Simulation summary

According to r²SCAN, WTiO₅ in C2/m has an average volume per atom of 13.0 A^3/atom.

At the Boltzmann equation in PET-OMat, on a structure that the potential relaxed and DFT didn't level, WCu₃O₆ in Pa3̄ (temperature: 300) (remark: without scattering by spins) shows a b-axis lattice thermal conductivity at 300 K (machine-learned interatomic potential, phonon BTE) of 1.79 W/mK and a MLIP-based BTE lattice thermal conductivity along c at 300 K of 1.79 W/mK.

At the HSE level, CdPb₂S₃ in P3̄m1 (carriers: both) shows a me* (HSE06, lightest direction) of 0.25 m_e, a HSE06 electron effective mass along the heaviest direction of 0.35 m_e, an assured electron density-of-states effective mass (HSE06) of 0.24 m_e, a Nv*K* (electrons, HSE06) of 4.2, an assured electron complexity factor (HSE06) of 1 and a minimum same-k energy spacing from the lowest conduction band to the next near the conduction band minimum in HSE06 of 1.48 eV.

At the GGA-PBEsol level, SrY5P2S4 in P-3m1 shows a calculated band-gap energy of 0.00 eV.

At the r²SCAN level, TaAgTeO₆ in Imma shows a magnetic moment of 0.00 μB per atom.

According to HSE06, on the structure from r2SCAN+U, Ir₂Rh₄Pt₃Ni₃O₁₈ in P3 has an electronic contribution to the dielectric constant of 8.58.

At the r²SCAN level, chalcopyrite SnBeP₂ shows a density of 3.96 g/cc, an E_hull (compound itself excluded from the hull) of 4 meV atom⁻¹ and a cohesive energy Ec of 3.75 eV atom⁻¹.

At the r²SCAN level, ordered Sc₀.₁₂₅Al₀.₈₇₅N in P3m1 shows a total (electronic + ionic) dielectric constant of 9.0.

At the r2SCAN+U, averaged at 300 K level, MnCoBi₂O₆ in R3 shows an average hole effective mass of 3.11 m_e.

According to r²SCAN, Ti3Pt2CuO in Fd-3m has an average volume per atom of 13.4 A^3/atom.

According to r²SCAN, TiBiF₇ in P2₁ has a largest squared coupling factor of the longitudinal thickness mode of 5.0 %, a highest longitudinal piezoelectric charge constant of 10.1 pC/N, an e33,max of 0.92 C/m2, a maximum effective transverse piezoelectric coefficient e31,f of 0.20 C/m2, a highest longitudinal piezoelectric g constant of 59.7 mV m/N and a maximum piezoelectric energy-harvesting FOM (e31,f)²/(ε_0ε_r) of 0.3 GPa.

According to r²SCAN, Pt₂CuCaO₆ in Cmmm has a magnetic moment of 0.00 μB per atom.

According to r²SCAN, Al₂BeSiAs₄ in I4̄ has a magnetic moment of 0.00 μB per atom.

At the r2SCAN's bands fitted to HSE06's (with spin-orbit coupling) level, Ni₂Co₃Ti₅Li₃Ge₅ in C2 shows a band gap (+) or band overlap (−) of the band structure used, in HSE06 with SOC of 1.34 eV.

At the r²SCAN level, Ni₂CaSrH₆ in Fm3̄m shows a ΔEf of -0.48 eV atom⁻¹.

At the r2SCAN+U level, MnCo₂NiAg₄O₈ in P312 shows an average volume per atom of 11.3 A^3/atom.

According to r²SCAN, Ta₃CuO₈ in P6̄2m has a magnetic moment of 0.00 μB per atom.

At the r2SCAN+rVV10 level, molybdenite (molybdenum disulphide) in P6₃/mmc shows a bulk modulus B of 58 GPa. When it is measured, the bulk modulus is 53.4 GPa (powder, energy-dispersive synchrotron XRD in a diamond anvil cell).

According to r²SCAN, the Ga₂ScGe(212) surface in P4/mmm has a work function of 3.99 eV.

According to r2SCAN+rVV10, the Rb₉Cs₈O₄(011̄2) surface in P3̄ has a surface energy γ of 0.15 J/m².

At the r2SCAN+rVV10 level, AuBa₂P in I4₁/amd shows a magnetic moment of 0.00 μB per atom.

According to r2SCAN+rVV10, the Sn₂Cd₂SbP₃(001) surface in C2 has an ionization potential of 4.75 eV.

At the GGA-PBEsol level, tantalum carbide in P6₃/mmc shows a magnetic moment of 0.00 μB per atom.

At the r²SCAN level, the AlIn₂AuPd₂Ti₃Li₂(211) surface in I4̄m2 (remark: may be polar) shows a surface energy γ of 1.65 J/m².